DFT results

1. tetragonal Nb8Ag (space group I4/mmm, no. 139): GFN1-xTB (tight binding) volume 18 Å³/atom
2. UNiGa (space group P-62m): SevenNet-l3i5 (machine-learned potential) volume 17 Å³/atom; vs experiment: volume = 17.32 Å³/atom (diffraction)
3. orthorhombic RhMn3Ag2 (space group Amm2, no. 38): GGA-PBEsol (remark: not the ground state) volume 15 Å³/atom
4. trigonal Hf3NiCo2 (space group P-3m1, no. 164): PET-OMat-S (machine-learned potential) volume 16 Å³/atom
5. Cu2ZnGeS4 (space group Ama2), -1% biaxial strain in the (001) plane: HSE06 hybrid DFT volume 19 Å³/atom
6. tetragonal CrFe2Al (space group P4/mmm, no. 123): PET-OMat-S (machine-learned potential) volume 11 Å³/atom
7. tetragonal RuPt6Ni (space group P4/mmm, no. 123): GGA-PBEsol volume 14 Å³/atom
8. rhombohedral Mg3Hg4Se2Te5 (space group R3m, no. 160), +1.6% uniaxial strain along [0001]: HSE06 hybrid DFT volume 33 Å³/atom
9. MgAg2SnS4 (space group I-42m): GGA-PBEsol volume 23 Å³/atom
10. triclinic Sn4SiCGe4 (space group P1, no. 1), -1% biaxial strain in the (001) plane: optPBE-vdW volume 25 Å³/atom
11. tetragonal Pb4STe3 (space group P4/mmm, no. 123), +1% uniaxial strain along [001]: HSE06 hybrid DFT volume 33 Å³/atom
12. TiCoNiCu (space group Pmmm): DFT-LDA volume 11 Å³/atom